compound; space group; case; measured; method; remark; result
CrF6Tl; R-3; -0.75% isotropic strain within the (0001) plane; -; HSE06; -; net magnetization 0.38 μ_B/atom
cesium hexafluorobromate; R-3m; uniaxial strain ε = +3% along [0001]; unstrained CsBrF6 (R-3): volume = 17.48 Å³/atom (diffraction); r2SCAN; -; mean atomic volume 18.7 Å3/atom
B2 MnPd; -; -3% isotropic strain within the (111) plane; unstrained MnPd (P4/mmm): band gap = 0 eV (metallic, no gap); r²SCAN+SOC; not the ground state; theoretical band gap 0.00 eV
AlCrF6; P4/mmm; P4/mmm configuration, 67% heteroatomic pairs; -; PBEsol; -; mean atomic volume 12.7 Å3/atom
Ga2NSb; P3m1; -; -; HSE06; -; theoretical band gap 0.00 eV
N2PbTi4Zn; P-6m2; +1.6% biaxial strain in (0001), no Poisson relaxation; -; r2SCAN; -; "electronic density of states near the Fermi level (within about 0.2 eV) 0.584 states/eV per atom; strain energy Es 6.595 meV/atom; mean in-plane stress (negative in compression) 4.655 GPa"
AgAl2Cu2Ni3; Pmmm; -; -; EAM (force field); -; incompressibility 97 GPa
Sr2Bi2O2Se3; C2/m; +3% biaxial strain in the (001) plane; -; MS-PBEl; -; theoretical lowest direct band-gap energy E_dir 1.279 eV
Pb3SnS4; Cmmm; at 6 GPa; -; PBE0; doubtful: the run may have ended in a false, metastable or unconverged electronic or spin state; theoretical lowest direct band-gap energy E_dir 0.787 eV
As5Ga6P; C2; +3% [100] uniaxial strain, lateral dimensions fixed; -; PBEsol; -; "harmonic mean of the directional hole effective masses 0.080 mₑ; strain energy Es 7.725 meV/atom; uniaxial stress σ (positive in tension) 3.627 GPa"
MgO8P2Ti; C2/m; -; -; HSE06; -; theoretical band gap 3.68 eV
Hf3S6Se2Ti; C2/m; -; -; HSE06; -; theoretical lowest direct band-gap energy E_dir 0.917 eV